Computed values

Calculations on Ga2AlAs3 (Imm2) (+1% uniaxial strain along [010]) with PBE+D4 yield an energy relative to the unstrained cell of 0.761 meV/atom and a uniaxial stress, positive in tension of 1.068 GPa.
Calculations on LaCeH6 (R-3m) with MACE-MPA-0 (machine-learned potential) yield a shear modulus (Hill average) of 45.18 GPa, a Young's modulus (Hill average) of 113.5 GPa, an elastic constant C11 of 164.7 GPa, an elastic constant C12 of 41.58 GPa, an elastic constant C13 of 22.72 GPa and an elastic constant C33 of 192.8 GPa.
With PBE+D3(BJ), we obtain for ordered Ti0.5Zr0.5S2 (P3m1) (-0.75% uniaxial strain along [11-20]) a mean transverse strain of 0.141 %.
Calculations on Mn2LaLiO6 (Pmc21) with PBE+U yield a lattice constant a of 7.658 Å, a lattice constant b of 5.309 Å and a lattice constant c of 5.419 Å.
With PBEsol, we obtain for ordered W0.5Mo0.5Al5 (P312) a lattice constant a of 4.882 Å, a lattice constant c of 8.837 Å, a density of 5.003 g/cm³, a mean distance to the nearest neighbour of 2.739 Å, a shortest distance from W to its first shell of neighbours of 2.739 Å and a longest distance from W to its first shell of neighbours of 2.819 Å.
Calculations on B6N5P (Cm) (+1% biaxial strain in the (010) plane) with r²SCAN yield an energy relative to the unstrained cell of 3.515 meV/atom and a mean in-plane stress, positive in tension of 8.089 GPa.
Calculations on 3C-SiC (F-43m) with LDA yield a volume of 10.2 Å³ per atom. When SiC (F-43m) is measured, the volume is 10.35 Å³/atom (diffraction).
With PBEsol, we obtain for V2CoNiSi2 (R3m) a density of states within about 0.2 eV of the Fermi level of 0.947 states/eV per atom, a spin polarisation near the Fermi level of 53.61 % and a largest spin moment on one atom of 0.481 μB.
Calculations on SrAl2ZrO6 (P4/mmm) (at 8 GPa) with PBE yield a volume of 9.9 Å³ per atom.
Calculations on Ga5YN6 (C2/m) with PET-OMat-S (machine-learned potential) yield a lowest optical phonon at the zone centre (negative if imaginary) of -104.8 cm⁻¹.
Calculations on SnBaSO6 (F-43m) with LDA yield a longitudinal speed of sound in a polycrystal of 6.973 km/s, a transverse speed of sound in a polycrystal of 4.100 km/s and an elastic Debye temperature of 587.7 K.
Calculations on SnCsBrI2 perovskite (P4/mmm) with PBEsol (remark: without LO-TO splitting) yield a highest zone-center phonon of 74 cm⁻¹.